Simulation summary

revTPSS predicts that orthorhombic NbWVSi6 in Fmm2 has a DOS within ~0.2 eV of EF of 0.318 states/eV per atom.

DFT-PBEsol predicts that Y6ScAlN8 in R-3m (remark: doubtful: the gap is so narrow that the bands may be crossed or inverted) has a calculated minimum direct band gap of 0.706 eV.

DFT-PBEsol gives Al4AsP3 in P-43m (-0.75% biaxial strain in the (111) plane) a volume per atom of 20.9 Å³ per atom.

HSE03 gives orthorhombic Li4TiO4 in Cmcm (uniaxial [001] strain of -0.5%) a calculated band gap of 6.09 eV.

DFT-PBEsol gives Ba3Al2TiO8 in Cm (-1% biaxial strain in the (001) plane) a volume per atom of 14.5 Å³ per atom.

DFT (r2SCAN) gives trigonal AlGaN2 in P3m1 an ε(0) of 8.9.

DFT-PBE gives MgZnO2 in P3m1 (P3m1 order with 33% unlike pairs) a volume per atom of 12.3 Å³ per atom.

DFT-PBE gives hexagonal VWS4 in P-6m2 (remark: doubtful: it includes the strain energy of another functional's geometry) a heat of formation of -0.92 eV per atom.

DFT-PBEsol gives InGaAlP3 in P3m1 (-2% biaxial strain in the (0001) plane) an energy difference ΔE with respect to the unstrained lattice of 9.408 meV per atom and a mean biaxial stress (tension positive) of -3.529 GPa.

DFT-PBE gives ε-FeSi in P213 (at 6 GPa) a softest optical mode frequency at q = 0 (negative if unstable) of 213.6 1/cm.

When unstrained Ba2CoWO6 (cubic double perovskite, rock-salt ordered, Fm-3m) is measured, the ordered moment is 2 μB (powder, for Co, 2 K, neutron diffraction). r2SCAN+rVV10 predicts that double perovskite Ba2CoWO6 ((001) plane strained biaxially by -0.75%) has a spin polarisation near the Fermi level of -100 % and a largest local magnetic moment (spin contribution) of 2.697 μB.

DFT-PBE gives orthorhombic Pb2Cd3S4Se in Imm2 a volume per atom of 30.9 Å³ per atom.

DFT-PBE gives monoclinic Fe4Ir2PtNi in C2/m an average distance from the Ir site to its 12 nearest neighbors of 2.637 angstrom.

DFT-PBEsol gives MgHgCd3S5 in R3m a volume per atom of 24.5 Å³ per atom.

LAK predicts that orthorhombic Ca3Ti2SnO9 in Amm2 (remark: doubtful: it includes the strain energy of another functional's geometry) has a heat of formation of -3.09 eV per atom.

DFT-PBEsol predicts that TaWC2 in R-3m (-4.5% biaxial strain in the (10-10) plane) has a volume per atom of 10.0 Å³ per atom.

PET-MAD-S 1.6 (machine-learned potential) gives AuCu3-type ThSn3 ((001) plane strained biaxially by -2%) an energy difference ΔE with respect to the unstrained lattice of 3.846 meV per atom and a mean biaxial stress (tension positive) of -1.406 GPa.

AM05 gives tetragonal Hg2SeTe in P-4m2 (uniaxial [001] strain of -3%) a volume per atom of 31.9 Å³ per atom.

DFT-PBE predicts that orthorhombic TaSiCSn in Pmm2 has a volume per atom of 17.1 Å³ per atom.

r2SCANh gives rhombohedral ScZnInO4 in R3m ((0001) plane strained biaxially by +2%) a calculated minimum direct band gap of 3.112 eV.

DFT (LDA) gives AgCu2Sb in P3m1 (-0.75% uniaxial strain along [11-20]) a DOS within ~0.4 eV of EF of 0.362 states/eV per atom.

PET-OMat-S (machine-learned potential) predicts that TaNbC2 in P-6m2 has a C44 of 53.18 GPa, a ν_VRH of 0.335, a polycrystalline longitudinal sound velocity of 6.177 km/s, a vt (polycrystal) of 3.080 km/s and a Debye temperature (elastic) of 453.5 K.

MACE-MPA-0 (machine-learned potential) predicts that orthorhombic Ge2N2O in Cmc2_1 has an isotropic shear modulus μ (Hill approximation) of 50.52 GPa, a Young's modulus (Voigt–Reuss–Hill average) of 125.6 GPa, a ν_VRH of 0.243, a polycrystalline longitudinal sound velocity of 5.787 km/s, a vt (polycrystal) of 3.373 km/s and a Debye temperature (elastic) of 460.5 K.

DFT-PBE predicts that rhombohedral Li4AgInSn2 in R-3m (uniaxial [11-20] strain of +0.75%) has a length of lattice vector a of 4.718 angstrom, a unit cell dimension c of 23.15 angstrom, a crystal density of 5.417 g/cm3, a mean distance to the closest neighbouring atom of 2.830 angstrom, a shortest Ag nearest-neighbour distance of 2.833 angstrom and a longest center-to-vertex distance in the Ag coordination polyhedron of 2.885 angstrom.

DFT-PBE predicts that trigonal CoAgGa in P3m1 (spin-polarized, FM) has a volume per atom of 14.8 Å³ per atom.

DFT-PBEsol gives orthorhombic Sr2YTaF12 in C222 a volume per atom of 13.9 Å³ per atom.

DFT-PBE predicts that InGaAl2O6 in Cm has an average electron effective mass of 0.30 m₀.

DFT-PBE gives tetragonal CaTiO3 in I4/mcm (+1% biaxial strain in the (001) plane) an energy difference ΔE with respect to the unstrained lattice of 2.010 meV per atom and a mean biaxial stress (tension positive) of 2.858 GPa.

DFT (r2SCAN) gives orthorhombic Pb2HfSnO6 in Amm2 (remark: doubtful: it includes the strain energy of another functional's geometry) an energy relative to the Pmm2 ordering of -6.912 meV per atom.

PET-OMat-S+D3(BJ) (machine-learned potential) predicts that tetragonal K3HI2 in P4/mmm has a softest optical mode frequency at q = 0 (negative if unstable) of -82.55 1/cm.

PBE+D3(BJ) gives AlN ((11-20) plane strained biaxially by +2.4%) an energy difference ΔE with respect to the unstrained lattice of 14.34 meV per atom and a mean biaxial stress (tension positive) of 9.491 GPa.

PET-OMAD-S (machine-learned potential) predicts that tetragonal CdMgSeTe in P4/mmm has a softest optical mode frequency at q = 0 (negative if unstable) of 23.45 1/cm.